DFT results

As measured, PtSi (Pnma) has a = 5.61, b = 3.6, c = 5.95 Å (powder, X-ray diffraction, on the paper's own axes). As measured, unstrained PtSi (MnP type, Pnma) has a density of 12.394 g/cm³ (X-ray density).
Task: estimate the DFT (PBEsol) result for MnP-type PtSi (+1% uniaxial strain along [100]).
Answer: a-axis length 5.641 Å, b 3.594 Å, c-axis length 5.899 Å, density 12.39 g/cc, average nearest-neighbor distance ⟨dNN⟩ 2.427 Å and distance from platinum to the closest atom in its first coordination shell 2.427 Å

Task: estimate the DFT (PBEsol) result for In4AlAsSb4 in P4mm.
Answer: a-axis length 4.011 Å, c-axis length 16.44 Å, density 6.578 g/cc and average nearest-neighbor distance ⟨dNN⟩ 2.882 Å